Q: What does revPBE give for NSc₃Y (No. 221)?
A: The average DOS within approximately ±0.2 eV of the Fermi level is 1.622 states/eV per atom.

Task: estimate the DFT-PBEsol result for LuTl₃ (No. 221) (remark: doubtful).
Answer: average DOS within approximately ±0.2 eV of the Fermi level 0.436 states/eV per atom and average electron speed at the Fermi level 7.532 10⁵ m/s

Task: estimate the DFT-PBEsol result for LaRuC (P4/nmm).
Answer: average DOS within approximately ±0.2 eV of the Fermi level 0.941 states/eV per atom, GH 34.56 GPa, modulus of elasticity (Hill average) 87.76 GPa, C11 171.2 GPa, C12 78.85 GPa and C13 36.42 GPa

Q: What does DFT (r2SCAN) give for PtTa₂W (No. 123)?
A: The average DOS within approximately ±0.2 eV of the Fermi level is 0.733 states/eV per atom, the average electron speed at the Fermi level is 4.052 10⁵ m/s, the GH is 87.82 GPa, the modulus of elasticity (Hill average) is 236.7 GPa, the C11 is 371.9 GPa and the C12 is 172.3 GPa.

Q: What does DFT-PBE give for BaHg (No. 221)?
A: The average DOS within approximately ±0.2 eV of the Fermi level is 0.727 states/eV per atom and the average electron speed at the Fermi level is 6.422 10⁵ m/s.

Q: What does PBEsol+SOC give for Si₂TaZr (No. 166)?
A: The average DOS within approximately ±0.2 eV of the Fermi level is 0.591 states/eV per atom and the average electron speed at the Fermi level is 4.202 10⁵ m/s.

Q: What does SCAN give for NbC (P63/mmc) (on the lattice of NbN)?
A: The average DOS within approximately ±0.2 eV of the Fermi level is 0.539 states/eV per atom.

Q: What does DFT-PBE give for C₂MoTa₃ (No. 156)?
A: The average DOS within approximately ±0.2 eV of the Fermi level is 0.302 states/eV per atom.

Q: What does DFT (r2SCAN) give for HfN₄Ti₂Zr (No. 99)?
A: The average DOS within approximately ±0.2 eV of the Fermi level is 0.390 states/eV per atom.

Task: estimate the DFT (r2SCAN) result for fluorite-type lanthanum dihydride (under 2.5 GPa pressure).
Answer: average DOS within approximately ±0.2 eV of the Fermi level 0.296 states/eV per atom, average electron speed at the Fermi level 5.446 10⁵ m/s, direction-averaged ωp 4.064 eV and orientation-averaged ρλ product 16.95 10⁻¹⁶ Ω m²
Measurements on LaH2 (Fm-3m) find a plasma energy of 3.88 eV (film, ellipsometry).

Task: estimate the DFT (r2SCAN) result for Ti2TaAl5 (P4/mmm).
Answer: average DOS within approximately ±0.2 eV of the Fermi level 0.469 states/eV per atom, GH 87.22 GPa, modulus of elasticity (Hill average) 212.8 GPa, C11 203.7 GPa, C12 114.2 GPa and C13 68.64 GPa

Task: estimate the optB88-vdW result for NiRu (No. 166) (fixed NiCu cell).
Answer: average DOS within approximately ±0.2 eV of the Fermi level 1.152 states/eV per atom, average electron speed at the Fermi level 4.060 10⁵ m/s and largest local spin magnetic moment μ_spin 0.000 Bohr magnetons